DFT results

SCAN+rVV10 gives LiZrPtGa in F-43m, cubic ((001) in-plane biaxial strain of +4.5%) a strain energy Es of 37.63 meV/atom and a half-trace of the in-plane stress tensor (compression negative) of 8.555 GPa. DFT-PBEsol gives cubic YOF in F-43m, cubic a V/N of 13 Å3/atom. In experiments on YOF (R-3m), the volume is 13.10 Å³/atom (diffraction). MACE-MPA-0 (machine-learned potential) gives SrMgSe4 in I222, orthorhombic (remark: without LO-TO splitting) a highest phonon wavenumber at q = 0 (without LO–TO splitting) of 235 cm⁻¹. hybrid DFT (HSE06) gives Sr2CuO4 in I4/mmm, tetragonal a theoretical VBM–CBM gap of 0.0 eV.